ScTiPt2 (P4/mmm) was studied in r2SCAN meta-GGA, where its formation energy equals -1.08 eV per atom.
Within r2SCAN meta-GGA, NiRh2Pd2CdZn4 (P4/mmm) is found to have a magnetic moment of 0.00 μB per atom.
Within r2SCAN meta-GGA, the (1 0 2) surface plane of BaCdO2 (I-42d) is found to have a surface energy of 0.67 J/m².
Within r2SCAN+rVV10, PbZr3O2 (P-4m2) is found to have a formation energy of -2.00 eV per atom.
Mn2TiO4 (Imma) was studied in r2SCAN+U, where its bulk modulus equals 153 GPa.
PbCd3O2(OH)4F2 (P2/m) was studied in HSE06 hybrid DFT, where its theoretical least direct gap equals 1.85 eV and its theoretical band gap with spin-orbit coupling equals 1.86 eV.
orthorhombic Gd2TiO5 was studied in r2SCAN meta-GGA (remark: the magnetic order is undecided), where its largest atomic moment equals 6.87 μB, its magnetisation equals 0.00 T and its lead of parallel spins over the best other order equals -3 meV per magnetic atom.
Cr3SiP2 (Pnma) was studied in r2SCAN meta-GGA, where its largest atomic moment equals 2.35 μB, its magnetisation equals 0.00 T, its size of the spin polarisation at Fermi level equals 0.00 % and its lead of parallel spins over the best other order equals -118 meV per magnetic atom.
Sc2Si2N4Se (R-3m) was studied in r2SCAN+rVV10, where its volume equals 12.0 Å³ per atom.
VCr3Mn (Cmmm) was studied in r2SCAN meta-GGA, where its largest atomic moment equals 2.78 μB, its magnetisation equals 0.02 T and its size of the spin polarisation at Fermi level equals 21 %.
Al7B16 (Pmmm) (no spin) was studied in r2SCAN meta-GGA, where its formation energy equals -0.04 eV per atom.
Within r2SCAN meta-GGA, Li6O2(O2) (C2/m) is found to have an energy above competing phases of 55 meV/atom and a cohesive energy of 3.83 eV/atom.
SrZnSb3 (C2/m) was studied in the learned potential PET-MAD, at its own relaxed structure and not DFT's, where its volume in a learned potential, at its own relaxed structure equals 34.19 Å³ per atom, its formation energy in a learned potential, at its own relaxed structures equals -0.447 eV per atom and its energy above rivals in a learned potential, at its own relaxed structures equals 110 meV per atom.
Within r2SCANh, GaAlO3 (R32) is found to have a theoretical band gap of 5.94 eV. Experiment gives GaAlO3 (alloy, R-3c) a band gap of 6.45 eV (film, XPS energy-loss onset).
Within r2SCAN meta-GGA, BaVSe4 (P4/nbm) is found to have a density of 4.22 g/cm³, an energy above competing phases of 138 meV/atom, a cohesive energy of 3.91 eV/atom and a states at Fermi level of 0.54 per eV per atom.
The (11-26) surface plane of Pb2Sb2Te3 (R-3m) was studied in r2SCAN+rVV10 (remark: perhaps lowered by a distortion), where its surface energy equals 0.31 J/m².